{"compound": "intermetallic TiRh6Au2", "space_group": "Immm", "method": "DFT (r2SCAN)", "density of states within about 0.2 eV of the Fermi energy [states/eV per atom]": 1.071}
{"compound": "TiMoCN", "space_group": "R3m", "system": "at 3 GPa", "method": "DFT (LDA)", "density of states within about 0.2 eV of the Fermi energy [states/eV per atom]": 0.384, "average vF [10⁵ m/s]": 5.421}
{"compound": "intermetallic CoPd5", "space_group": "P-6m2", "system": "+0.8% biaxial strain in the (0001) plane", "method": "DFT-PBEsol", "density of states within about 0.2 eV of the Fermi energy [states/eV per atom]": 1.404, "spin polarization ratio near the Fermi energy [%]": -45.89, "largest local magnetic moment (spin contribution) [Bohr magnetons]": 2.051, "orbital moment m_orb of the most strongly magnetic element [Bohr magnetons]": 0.111, "total energy per atom referenced to zero strain [meV/atom]": 1.766, "average of the two in-plane principal stresses (tension taken as positive) [GPa]": 2.599}
{"compound": "Mg2CdY3Cu3", "space_group": "Amm2", "method": "r2SCAN+D3(BJ)-ATM", "density of states within about 0.2 eV of the Fermi energy [states/eV per atom]": 0.745}
{"compound": "intermetallic Ag3In2", "space_group": "P-3m1", "method": "MS2", "density of states within about 0.2 eV of the Fermi energy [states/eV per atom]": 0.263}
{"compound": "intermetallic UPtGa5", "space_group": "P4/mmm", "method": "PBEsol+SOC", "remark": "not the ground state", "density of states within about 0.2 eV of the Fermi energy [states/eV per atom]": 0.958, "maximum absolute site-resolved orbital moment m_orb [Bohr magnetons]": 0.805}
{"compound": "Cu2 Se2 Sn1 Te2 Zn1", "space_group": "C2", "method": "SG4", "density of states within about 0.2 eV of the Fermi energy [states/eV per atom]": 0.077}
{"compound": "zirconium niobium boride Zr2NbB6", "space_group": "R-3m", "system": "on the lattice of NbW2B6", "method": "DFT (r2SCAN)", "density of states within about 0.2 eV of the Fermi energy [states/eV per atom]": 0.188}
{"compound": "intermetallic AgPtAu6", "space_group": "I4/mmm", "system": "+2.25% biaxial strain in the (110) plane, other dimensions held", "method": "DFT (r2SCAN)", "remark": "doubtful", "density of states within about 0.2 eV of the Fermi energy [states/eV per atom]": 0.295, "total energy per atom referenced to zero strain [meV/atom]": 16.75}
{"compound": "intermetallic MoRu2Ni", "space_group": "P4/mmm", "method": "WC", "density of states within about 0.2 eV of the Fermi energy [states/eV per atom]": 0.714, "average vF [10⁵ m/s]": 4.306}
{"compound": "manganese aluminum boride MAB phase", "system": "-2.4% biaxial strain in the (100) plane", "method": "optB88-vdW", "density of states within about 0.2 eV of the Fermi energy [states/eV per atom]": 0.565, "spin polarization ratio near the Fermi energy [%]": 6.23, "largest local magnetic moment (spin contribution) [Bohr magnetons]": 0.179, "expt.": "unstrained Mn2AlB2 (Cmmm): ordered moment = 0.71 μB (for Mn, 1.6 K, neutron powder diffraction)"}
{"compound": "intermetallic Co3Ni", "space_group": "P-6m2", "method": "PBEsol+SOC", "density of states within about 0.2 eV of the Fermi energy [states/eV per atom]": 0.980, "largest local magnetic moment (spin contribution) [Bohr magnetons]": 1.632, "maximum absolute site-resolved orbital moment m_orb [Bohr magnetons]": 0.070}
{"compound": "Nb2C (diniobium carbide)", "space_group": "P-3m1", "system": "+2.25% biaxial strain in the (10-10) plane, other dimensions held", "method": "AM05", "density of states within about 0.2 eV of the Fermi energy [states/eV per atom]": 0.495, "average vF [10⁵ m/s]": 2.783, "total energy per atom referenced to zero strain [meV/atom]": 22.63, "average of the two in-plane principal stresses (tension taken as positive) [GPa]": 11.12}
{"compound": "intermetallic LaLi2Au3", "space_group": "P4/mmm", "method": "PBEsol+SOC", "density of states within about 0.2 eV of the Fermi energy [states/eV per atom]": 0.521}
{"compound": "Pt2 S3 Te1", "space_group": "P3m1", "method": "rev-vdW-DF2", "density of states within about 0.2 eV of the Fermi energy [states/eV per atom]": 0.229}
{"compound": "Ni3Sb2", "space_group": "Ibam", "system": "+2% biaxial strain in the (001) plane, other dimensions held", "method": "DFT-PBEsol", "density of states within about 0.2 eV of the Fermi energy [states/eV per atom]": 0.481, "total energy per atom referenced to zero strain [meV/atom]": 10.24, "average of the two in-plane principal stresses (tension taken as positive) [GPa]": 4.984}
{"compound": "tantalum silicide Ta2Si3", "space_group": "C2/m", "system": "on the lattice of Ta2Al3", "method": "BEEF-vdW", "density of states within about 0.2 eV of the Fermi energy [states/eV per atom]": 0.347}
{"compound": "tantalum niobium tungsten carbide TaNb2WC4", "space_group": "R3m", "method": "OFR2", "density of states within about 0.2 eV of the Fermi energy [states/eV per atom]": 0.355}
{"compound": "yttrium nickel indium germanide Y2Ni3InGe4", "space_group": "P-4m2", "method": "DFT (r2SCAN)", "remark": "doubtful", "density of states within about 0.2 eV of the Fermi energy [states/eV per atom]": 0.315}
{"compound": "intermetallic Ag8Li", "space_group": "P-3m1", "method": "DFT-PBEsol", "density of states within about 0.2 eV of the Fermi energy [states/eV per atom]": 0.270}
{"compound": "HfTa2Te6", "space_group": "C2/m", "system": "at 3 GPa", "method": "DFT (LDA)", "density of states within about 0.2 eV of the Fermi energy [states/eV per atom]": 0.549}
{"compound": "indium germanide In2Ge", "space_group": "Fm-3m", "method": "DFT (LDA)", "remark": "doubtful", "density of states within about 0.2 eV of the Fermi energy [states/eV per atom]": 0.224, "average vF [10⁵ m/s]": 9.193}
{"compound": "intermetallic YCo", "space_group": "Cmcm", "system": "-2% uniaxial strain along [100]", "method": "WC", "density of states within about 0.2 eV of the Fermi energy [states/eV per atom]": 0.901, "average vF [10⁵ m/s]": 1.741, "total energy per atom referenced to zero strain [meV/atom]": 1.440, "uniaxial stress (tension positive) [GPa]": -1.112}
{"compound": "MnSn2", "space_group": "I4/mcm", "system": "+2.4% uniaxial strain along [001], other dimensions held", "method": "SCAN", "density of states within about 0.2 eV of the Fermi energy [states/eV per atom]": 0.493, "spin polarization ratio near the Fermi energy [%]": -13.55, "largest local magnetic moment (spin contribution) [Bohr magnetons]": 2.778, "expt.": "unstrained MnSn2 (tetragonal, I4/mcm): ordered moment = 2.33 μB (for Mn, 4.2 K)"}
{"compound": "terbium platinum carbide TbPtC2", "space_group": "Amm2", "method": "PBEsol+U", "density of states within about 0.2 eV of the Fermi energy [states/eV per atom]": 0.307, "average vF [10⁵ m/s]": 3.843, "spin polarization ratio near the Fermi energy [%]": 33.52, "largest local magnetic moment (spin contribution) [Bohr magnetons]": 5.949}
{"compound": "intermetallic Mg4AgAl3", "space_group": "P4/mmm", "method": "AM05", "density of states within about 0.2 eV of the Fermi energy [states/eV per atom]": 0.368}
{"compound": "intermetallic YPt2Al", "space_group": "P6_3/mmc", "method": "r2SCAN+SOC", "density of states within about 0.2 eV of the Fermi energy [states/eV per atom]": 0.502}
{"compound": "samarium iron carbide SmFe2C2", "space_group": "I4/mmm", "method": "hybrid DFT (HSE06)", "density of states within about 0.2 eV of the Fermi energy [states/eV per atom]": 0.315, "spin polarization ratio near the Fermi energy [%]": 35.94, "largest local magnetic moment (spin contribution) [Bohr magnetons]": 5.263}
{"compound": "Mo3 S4 Te2", "space_group": "P-3m1", "method": "mBEEF", "density of states within about 0.2 eV of the Fermi energy [states/eV per atom]": 0.281}
{"compound": "Fe2Co", "space_group": "Cmcm", "method": "DFT (LDA)", "density of states within about 0.2 eV of the Fermi energy [states/eV per atom]": 0.960, "spin polarization ratio near the Fermi energy [%]": -16.13, "largest local magnetic moment (spin contribution) [Bohr magnetons]": 2.425, "MCA energy (positive for easy-axis anisotropy) [meV/atom]": 0.019, "volumetric magnetocrystalline anisotropy Kmc (positive for easy axis, negative for easy plane) [MJ/m³]": 0.283, "orbital moment m_orb of the most strongly magnetic element [Bohr magnetons]": 0.047}
{"compound": "intermetallic LaCoSn6", "space_group": "P4/mmm", "method": "hybrid DFT (HSE06)", "density of states within about 0.2 eV of the Fermi energy [states/eV per atom]": 0.555}
{"compound": "intermetallic HfAuCuIn", "space_group": "F-43m", "system": "on the lattice of HfPdCuIn", "method": "PBEsol+SOC", "density of states within about 0.2 eV of the Fermi energy [states/eV per atom]": 0.331}